monoclinic Mg₄SSe₂Te in Cm by BLYP -> me* 0.20 m0
24R-SiC, (0001)-plane biaxial strain: +3% by GFN1-xTB (tight binding) -> me* 0.62 m0; vs measured: unstrained SiC (α, P63mc): electron mass 0.6 m_e (averaged effective mass)
perovskite SrTaNO₂ by GGA-PBEsol -> me* 0.44 m0
trigonal MgGeNP in P3m1, +2% uniaxial strain parallel to [112̄0] by PBE+SOC -> me* 0.30 m0
In4AlGaSe3S3 in Cm, +2% biaxial strain in the (001) plane by DFT-LDA (remark: doubtful) -> me* 0.23 m0
monoclinic ordered In₀.₇₅Al₀.₂₅N in Pm by GLLB-SC -> me* 0.11 m0
monoclinic KLiH₂Te₂ in Pm by MS2 -> me* 0.70 m0
Ga3AlAs4 in Amm2, -4.5% uniaxial strain along [001], other dimensions held by GGA-PBE -> me* 0.05 m0
CdAlTlTe4 in I-4 by LAK -> me* 0.36 m0
orthorhombic AlC₂N in P222₁ by rSCAN -> me* 0.60 m0
monoclinic SnGe₅Se₂Te₄ in Cm by AM05 (remark: doubtful) -> me* 0.29 m0
trigonal Sr₃GeSe in P3m1 by GLLB-SC (remark: doubtful) -> me* 0.22 m0
ordered In₀.₅Ga₀.₅Se, free-standing 2D crystal by DFT-LDA -> me* 0.15 m0
wurtzite CdS, keeping the HgS lattice by r2SCAN meta-GGA -> me* 0.15 m0; vs measured: unstrained CdS (wurtzite, P63mc): electron mass 0.208 m_e
CaH12O6Br2 in P321, -0.5% uniaxial strain along [0001] by GGA-PBEsol -> me* 0.40 m0
rhombohedral ordered Hf₀.₅Zr₀.₅O₂ in R3̄m, at p = 6 GPa by GGA-PBEsol -> me* 0.80 m0
wurtzite GaP, +2.4% uniaxial strain parallel to [112̄0] by PW91 (remark: doubtful) -> me* 0.18 m0; vs measured: GaP (F-43m): electron mass 0.25 m_e (n-type, cyclotron mass, B along [100], pulsed-field cyclotron resonance)
tetragonal BaSr₂Hf₃O₉ in P4/mmm by r2SCAN meta-GGA -> me* 0.49 m0
wurtzite InP in P6₃mc by AM05 -> me* 0.05 m0; vs measured: InP (P63mc): electron mass 0.078 m_e (nanostructure, along c, magneto-photoluminescence up to 29 T)
cubic Y₂O₃ in Ia3̄ by mBJ -> me* 1.19 m0
trigonal ZnS in P3m1, under uniaxial strain of -3.6% in the [0001] direction, other dimensions fixed by RPBE -> me* 0.20 m0; vs measured: unstrained ZnS (hexagonal (C6v)): electron mass 0.28 m_e (single crystal)
SnSiO4 in I-4 by MS2 -> me* 0.59 m0
HfZrNi2Sn2 in R3m, +1% uniaxial strain along [0001] by DFT-LDA -> me* 0.51 m0
monoclinic YGaO₃ in C2/m by GGA-PBEsol -> me* 0.39 m0
LiNbO3-type LiTaO₃ by PW91 -> me* 1.05 m0
rhombohedral LaScB₂S₆ in R3̄ by r2SCAN meta-GGA -> me* 1.06 m0
rhombohedral Pb₂HfZrO₆ in R3m, at p = 1.5 GPa by GGA-PBE -> me* 0.36 m0
monoclinic ordered Si₀.₅Ge₀.₅ in C2/m, (100)-plane biaxial strain: +1.5% by GLLB-SC (remark: doubtful) -> me* 0.12 m0
Ca2BiNbO6 in Amm2 by r²SCAN+rVV10 -> me* 0.79 m0
ScBiAl2O6 in R3 by mBJ -> me* 0.74 m0
tetragonal ZnSnO₂ in P4mm, keeping the CdSnO₂ lattice by PBE+D3 -> me* 0.43 m0
trigonal Al₆P₅N in P31m by GGA-PBE -> me* 0.38 m0